formula & symmetry & system & functional & result & experiment \\
\hline
ilmenite-type MgGeO3 & R-3 & (11-20) surface, 4.9 Å film & HSE06@PBE & theoretical minimum direct band gap 4.622 eV & bulk MgGeO3 (Pbca): optical gap = 5.68 eV (polycrystal, 295 K, diffuse reflectance) \\
trigermanium tetranitride & I$\bar{4}$3d & substitutional C on the N site, 1 in 16 & HSE06@PBE & theoretical largest energy gap near the Fermi level 2.171 eV; theoretical energy separation between the highest filled and lowest empty states 2.171 eV; net spin magnetisation per cell 1 μB; largest local magnetic moment (spin contribution) 0.237 μB & - \\
BiSbSeTe2 & R3m & neutral Sb-on-Bi antisite, under +2.4% of biaxial strain in the (0001) plane, 35-atom cell, from the pure elements & PBE+D3(BJ) & ΔE$_f$ 0.3 eV & - \\
O8 Rb3 Ta1 & I$\bar{4}$2m & - & MACE-MPA-0 (machine-learned potential) & shear modulus (VRH average) 16.51 GPa; Young's modulus (Voigt–Reuss–Hill average) 43.15 GPa; second-order elastic constant C$_{11}$ 68.22 GPa; second-order elastic constant C$_{12}$ 27.51 GPa; second-order elastic constant C$_{13}$ 24.18 GPa; second-order elastic constant C$_{33}$ 51.51 GPa & - \\